formula  space group  case  theory  remark  highest Γ-point phonon frequency [1/cm]  experiment
BaSrPtBr  P2₁/m  -  MACE-MPA-0 (machine-learned potential)  without LO-TO splitting  111  -
InAl3AsSb3  Cm  -  PBEsol  without LO-TO splitting  344  -
Fe₂Pd₂Al  R3̄m  on the lattice of Fe2Co2Al  PBEsol  without LO-TO splitting  418  -
Cu₂CdSiSe₄  Pmn2₁  +2% uniaxial strain along [010]  r2SCAN  without LO-TO splitting  408  -
Ba₂Cu₃AgO₄  C2/m  at 4.5 GPa  PBEsol  without LO-TO splitting  645  -
In₃Ga₄P₆As  R3m  -  PBEsol  without LO-TO splitting  373  -
Sr₂SnO₄  P2₁/m  at 4 GPa  PBEsol  without LO-TO splitting  714  -
Ag₂HgGeTe₄  I4̄  -1.5% biaxial strain in the (001) plane  MACE-MPA-0 (machine-learned potential)  without LO-TO splitting  174  -
antiperovskite Ca₃SnO  Pm3̄m  -4.5% uniaxial strain along [111]  PBEsol  without LO-TO splitting  323  -
ScTiPt₂  P4/mmm  -  PBEsol  without LO-TO splitting  255  -
SnO2  P21  -  SevenNet-0 (machine-learned potential)  without LO-TO splitting  846  SnO2 (P42/mnm): highest zone-centre phonon 781 cm⁻¹ (Raman)
Na2AgAsSe4  I-4  -  BEEF-vdW  without LO-TO splitting  262  -